Computed values

1. AlGa3O6 in Cm, P = 4 GPa: PBE0@PBE computed smallest direct gap 5.239 eV; vs measured: Al0.5Ga1.5O3 (alloy, monoclinic beta, C2/m): band gap = 5.15 eV (film, XPS energy loss onset)
2. Ni2PdCo2Fe5 in P4/mmm, P = 6 GPa: EAM (force field) volume 11.4 Å³ per atom
3. CaBaSb4 in Pm, ε_biax = +1.6% in the (001) plane: DFT (PBE) longest distance from Ca to its first shell of neighbours 3.669 Å, strain normal to the (001) plane -1.585 %
4. Cu6SbSn in P4/mmm: DFT (PBE) density of states within about 0.2 eV of the Fermi level 0.291 states/eV per atom
5. Sc2GeHfO7 in Cm, ε_biax = +2% in the (001) plane: revTPSS volume 14.0 Å³ per atom
6. GeSi2O6 in C222, ε_biax = +2.4% in the (100) plane: r2SCAN meta-GGA (remark: doubtful) hole mass (harmonic mean over directions) 2.659 m_e
7. TiGe2O6 in C2, using the TiSi2O6 cell parameters: r2SCAN meta-GGA hole mass (harmonic mean over directions) 3.557 m_e
8. Pb3SiO in Pm-3m, using the Ba3SiO cell parameters: DFT (PBE) (remark: doubtful) density of states within about 0.2 eV of the Fermi level 0.340 states/eV per atom